Simulation summary

According to DFT (PBEsol), Y₄Te₃S₄ (space group C2/m) (+3.6% shear strain between [100] and [010]) has a ΔE vs. the undeformed cell of 2.795 meV atom⁻¹ and a shear stress component of 0.931 GPa.
According to HSE06 hybrid DFT, ordered MgAl₁.₅In₁.₅ (space group C222) has a ΔE_f of 0.04 eV atom⁻¹.
At the r2SCAN meta-GGA level, ordered Sc₀.₃₇₅In₀.₃₇₅Ga₀.₂₅N (space group P2/m) (-2.4% biaxial strain in the (010) plane) shows a static k value of 51.3.
At the HSE06 hybrid DFT level, Pd2GeSi (space group Pmc21) shows a near-Fermi-level density of states (DOS, window half-width ≈ 0.2 eV) of 0.234 states/eV per atom.
According to DFT (PBEsol), Y₃CuSnS₇ (space group P6₃) (+3% biaxial strain in the (0001) plane, other dimensions held) has a frequency of the lowest Γ-point optical mode (negative values denote imaginary frequencies) of 55.07 cm^-1, a ⟨ε_∞⟩ of 8.146 and a mean long-wavelength refractive index of 2.854.
According to DFT (PBEsol), KRuSe₂ (space group R3m) has a bulk modulus B of 59 GPa.
Measurements on CuGaSe2 (chalcopyrite, I-42d) at ambient pressure find a band gap of 1.67 eV. According to HSE06 hybrid DFT, chalcopyrite copper gallium selenide (at 2 GPa) has a calculated band gap E_g of 1.47 eV.
As measured, Si0.5Ge0.5 (diamond-type random alloy, Fd-3m) has a highest zone-centre phonon of 490 cm⁻¹ (film, 300 K, Raman scattering). According to DFT (PBEsol), ordered Si₀.₅Ge₀.₅ (space group C2/m) (at 2 GPa) (remark: without LO-TO splitting) has a highest-frequency Γ mode without LO–TO splitting of 495 cm^-1.
At the HSE06 hybrid DFT level, Cs2NiF5 (space group P4/mmm) (-1.2% uniaxial strain along [001]) shows a largest normal-mode wavenumber at the simulation cell's Brillouin-zone center of 582.7 cm^-1, a max. atomic spin moment m_s of 0.878 Bohr magnetons, a ΔE vs. the undeformed cell of 0.565 meV atom⁻¹ and a uniaxial stress (+ tensile, − compressive) of -0.713 GPa.
At the SG4 level, Cu2TlBSe4 (space group I-4) shows a cell volume per atom of 20.5 Å³/atom.
According to DFT-LDA, Hf3S4Se2 (space group P3m1) (remark: doubtful: it includes the strain energy of another functional's geometry) has a ΔE_f of -1.57 eV atom⁻¹.
At the r2SCAN meta-GGA level, Sr₂ScNbO₆ (space group C2/m) shows a shortest O–X distance (X in the first shell) of 1.988 Å and a longest O–X distance (X = first-shell neighbor) of 2.096 Å.